Calculated properties

GGA-PBEsol gives InGaN2 (R-3m) (+0.8% biaxial strain in the (10-10) plane) a V/N of 11 Å³ per atom.
HSE gives CuAl$_{3}$As$_{2}$Se$_{2}$ (P$\bar{4}$m2) a calculated band gap E$_{g}$ of 2.1 eV.
GGA-PBEsol predicts that Ca$_{2}$BiTaO$_{6}$ (R$\bar{3}$) has an ε(0) of 73.
r²SCAN gives VRhGe (F$\bar{4}$3m) (remark: doubtful) a harmonic average of the effective mass of holes over crystal directions of 0.515 m_e.
In experiments on HgS (F-43m), the optical gap is 0.54 eV (film, absorption edge from transmission and reflection). LDA (VWN) predicts that zinc-blende HgS (biaxial ε$_{∥}$ = +2%, (001) plane) has a calculated band gap E$_{g}$ of 0.0 eV.
DD-r2SCANH predicts that ScGeTe$_{3}$ (P$\bar{3}$1m) has a calculated smallest direct gap of 1.618 eV.
vdW-DF gives Ti$_{3}$In (Pm$\bar{3}$m) a DOS near E$_{F}$ (about ±0.2 eV) of 1.100 states/eV per atom.
MACE-MPA-0 (machine-learned potential) gives Ca$_{4}$YScS$_{6}$ (C2/m) a bulk modulus of 64 GPa.
GGA-PBEsol gives NaSnCl3 (R3c) an elastic modulus C$_{33}$ of 17.42 GPa, an elastic modulus C$_{44}$ of 5.55 GPa, a largest normal-mode wavenumber at the simulation cell's Brillouin-zone center of 239.0 cm⁻¹, a Poisson's ratio from the Hill-averaged bulk and shear moduli of 0.369, a polycrystalline longitudinal elastic wave velocity v$_{l}$ of 2.626 km s⁻¹ and an aggregate shear-wave velocity V$_{S}$ of 1.196 km s⁻¹.
HSE predicts that YPt$_{2}$Si$_{2}$ (I4/mmm) has a formation energy per atom of -1.2 eV atom⁻¹.
r²SCAN gives BeSiBiSb (Cc) an average nearest-neighbor distance around Sb (CN = 4) of 2.523 Å and an average nearest-neighbor distance around Bi (CN = 4) of 2.606 Å.
HSE gives LuTaS$_{4}$ (C2/c) an electron effective mass of 0.45 m_e.
GGA-PBEsol predicts that Rb$_{2}$Li$_{3}$I$_{5}$ (C2/m) has a V/N of 35 Å³ per atom.
GGA-PBEsol predicts that MgRuNiAl (F-43m) has a V/N of 13 Å³ per atom.
As measured, unstrained AgAlO2 (3-layer polytype, R-3m) has a highest zone-centre phonon of 711 cm⁻¹ (powder, Raman). GGA-PBEsol gives AgAlO$_{2}$ (P6$_{3}$/mmc) (biaxial ε$_{∥}$ = +2%, (0001) plane) (remark: without LO-TO splitting) an ω$_{max}$(Γ) of 757 cm⁻¹.
As measured, SrSnO3 (Pnma) has a volume of 13.07 Å³/atom (diffraction). SevenNet-l3i5 (machine-learned potential) gives SrSnO3 (Cmcm) a V/N of 14 Å³ per atom.
r2SCAN+rVV10 predicts that LiSr2AgO4 (P4/mmm) (-1.5% uniaxial strain along [001]) has an E(ε) − E(0) of 1.609 meV atom⁻¹ and a uniaxial stress (tension positive) of -2.531 GPa.
GGA-PBEsol predicts that BaGa$_{2}$Se$_{2}$Te$_{2}$ (Cccm) (remark: doubtful) has an average electronic part of the relative permittivity of 7.708, a lattice thermal conductivity at 300 K, averaged over x, y and z of 1.319 W/m-K, an average κ$_{L}$ at 300 K (isotopically pure) of 1.333 W/m-K and a directionally averaged long-wavelength refractive index of 2.776.
LDA (VWN) predicts that MnIr3 (P4/mmm) (remark: not the ground state) has a magnetic moment per atom of 0.0 μB per atom.
PBEsol+SOC gives GdNi$_{2}$B$_{2}$C (I4/mmm) a DOS near E$_{F}$ (about ±0.2 eV) of 0.461 states/eV per atom, a largest local magnetic moment (spin contribution) of 6.717 μ_B and a maximum absolute site-resolved orbital moment m$_{orb}$ of 0.030 μ_B.
GGA-PBEsol gives In$_{2}$SnS (R$\bar{3}$m) a lowest q = 0 optical phonon frequency ν$_{opt}$ (minus sign if imaginary) of 70.71 cm⁻¹.
r²SCAN predicts that SrCu$_{2}$GeSi (I4mm) (lattice fixed to that of SrAg$_{2}$GeSi) has a ρ(300 K) of 21 μΩ cm.
PET-OMAD-S (machine-learned potential) gives PtIrSi (F$\bar{4}$3m) a V/N of 15 Å³ per atom.
GAM predicts that Sn4Si3C (P3m1) (+1.5% biaxial strain in the (0001) plane) has a V/N of 26 Å³ per atom.